Computed values

crystal & symmetry & case & experiment & theory & remark & result \\
\hline
CsBiNb2O7 & P4/mmm & - & - & r2SCAN & - & conduction-band effective mass 0.57 m0 \\
ordered Sn$_{0.125}$Ge$_{0.125}$Si$_{0.75}$ & P$\bar{4}$2m, No. 111 & under uniaxial strain of +0.75% in the [110] direction & - & PET-OMat-S (machine-learned potential) & without LO-TO splitting & highest Γ-point phonon frequency 461 1/cm \\
Mo3ReS8 & Pmm2 & +2% biaxial strain in the (010) plane & - & GFN1-xTB (tight binding) & doubtful: it relaxed to a cell whose proportions differ from the given one's by over 8% & density of states within about 0.4 eV of the Fermi energy 0.232 states/eV per atom; strain energy 7.669 meV atom⁻¹; mean biaxial stress (tension positive) 3.408 GPa \\
Mn$_{2}$FeCo$_{3}$Ni$_{6}$ & Pmm2, No. 25 & ε$_{biax}$ = -0.8% in the (001) plane & - & MACE-MPA-0 (machine-learned potential) & - & volume per atom 11.2 Å³ per atom \\
CoSi & Pnma & - & - & RPBE & doubtful: it includes the strain energy of another functional's geometry & total energy with respect to the Pmmn structure -98.58 meV atom⁻¹ \\
Ba$_{2}$FeMoSe$_{6}$ & I4/m, No. 87 & at 3 GPa & - & PBEsol & doubtful & unit-cell parameter a 6.399 angstrom; c 11.39 angstrom; D$_{calc}$ 6.409 g/cm^3; mean nearest-neighbour (NN) spacing 2.586 angstrom; shortest Se nearest-neighbour distance 2.330 angstrom; maximum first-shell bond length around selenium 2.667 angstrom \\
GeS & R3m, No. 160 & - & GeS (alpha-SnS type, Pnma): bulk modulus = 40.7 GPa & MACE-MPA-0 (machine-learned potential) & - & B$_{0}$ 46 GPa \\
Nb$_{3}$WO$_{8}$ & Cmmm, No. 65 & ε$_{biax}$ = -0.75% in the (100) plane & - & SCAN & - & calculated VBM–CBM gap 0.00 eV \\
YInF$_{6}$ & P4/mmm, No. 123 & - & - & LDA & - & E$_{f}$ -3.47 eV per atom \\
W$_{2}$Sn$_{2}$S$_{5}$Te$_{3}$ & P3m1, No. 156 & ε$_{biax}$ = -0.5% in the (0001) plane & - & rev-vdW-DF2 & - & volume per atom 22.6 Å³ per atom \\
MoReS$_{4}$ & - & 2D sheet & - & PBE & - & min. optical phonon freq. at Γ (imag. as negative) 109.1 1/cm \\
K$_{2}$WO$_{4}$ & C2/m, No. 12 & - & - & PET-OMAD-S (machine-learned potential) & - & min. optical phonon freq. at Γ (imag. as negative) 20.94 1/cm \\
GeSi$_{6}$C & Pm, No. 6 & ε$_{biax}$ = +1% in the (010) plane & - & PBEsol & - & strain energy 2.249 meV atom⁻¹; mean biaxial stress (tension positive) 2.104 GPa \\
θ-Al2O3 & C2/m & +4.5% uniaxial strain along [010] & - & PBE & - & strain energy 18.09 meV atom⁻¹; axial stress under uniaxial loading (tensile positive) 13.02 GPa \\
ordered Cd$_{0.5}$Hg$_{0.5}$Te & P3m1, No. 156 & - & - & Stillinger-Weber (force field) & - & volume per atom 33.8 Å³ per atom \\
MoP & P-6m2 & - & - & PET-OMAD-S (machine-learned potential) & - & min. optical phonon freq. at Γ (imag. as negative) 394.6 1/cm \\
NaFeTi2O6 & P4mm & - & - & r2SCAN & - & magnetic moment per atom 0.00 Bohr magnetons per atom \\
1T'-TaTe2 & C2/m & - & - & LDA & - & density of states within about 0.2 eV of the Fermi energy 0.363 states/eV per atom \\
InGaPSb & P3m1, No. 156 & ε$_{biax}$ = +1.2% in the (0001) plane & - & PET-OMat-S (machine-learned potential) & - & min. optical phonon freq. at Γ (imag. as negative) 45.44 1/cm \\
K$_{2}$SnCl$_{6}$ & Fm$\bar{3}$m, No. 225 & under uniaxial strain of +2.4% in the [110] direction & - & PBE & - & calculated VBM–CBM gap 2.31 eV \\
Cu$_{2}$GeSTe$_{2}$ & P3m1, No. 156 & - & - & PET-MAD-S 1.6 (machine-learned potential) & without LO-TO splitting & highest Γ-point phonon frequency 208 1/cm \\
InLiO & P4/mmm, No. 123 & - & - & PBE & - & E$_{f}$ -1.12 eV per atom \\
Zn$_{3}$Pt$_{3}$Si$_{2}$ & Pmmm, No. 47 & at 12 GPa & - & SevenNet-0 (machine-learned potential) & doubtful: it relaxed to a cell whose proportions differ from the given one's by over 8% & volume per atom 13.6 Å³ per atom \\
clausthalite (PbSe) & - & - & volume = 28.45 Å³/atom (120 K, diffraction) & MACE-MPA-0 (machine-learned potential) & - & volume per atom 30.2 Å³ per atom \\
Ti2InN & P63/mmc & at 12 GPa & - & PBEsol & - & volume per atom 13.1 Å³ per atom \\
TiSnSi2O8 & Immm & on the lattice of SnGeSi2O8 & - & PBE & - & direction-averaged hole mass m$_{h}$ (harmonic mean) 1.742 m0 \\
LuBiSc$_{2}$O$_{6}$ & R32, No. 155 & - & - & PW91 & - & volume per atom 13.0 Å³ per atom \\
Ca2OF2 & Cmmm & at 3 GPa & - & PBE+D3 & - & conduction-band effective mass 0.63 m0 \\
TiSi3O8 & C2 & - & - & PBEsol & - & mean Ti-site bond distance (CN = 4) 1.800 angstrom \\
ordered W$_{0.5}$Mo$_{0.5}$Co$_{3}$ & P$\bar{6}$m2, No. 187 & under uniaxial strain of +1% in the [11$\bar{2}$0] direction & - & EAM (force field) & - & volume per atom 12.2 Å³ per atom \\
TlAlPAs & P3m1, No. 156 & - & - & PET-MAD-S 1.6+D3(BJ) (machine-learned potential) & without LO-TO splitting & highest Γ-point phonon frequency 377 1/cm \\
ordered GaP$_{0.2}$As$_{0.8}$ & R3m, No. 160 & - & - & PET-MAD-S 1.6 (machine-learned potential) & - & elastic stiffness coefficient c$_{44}$ 36.98 GPa \\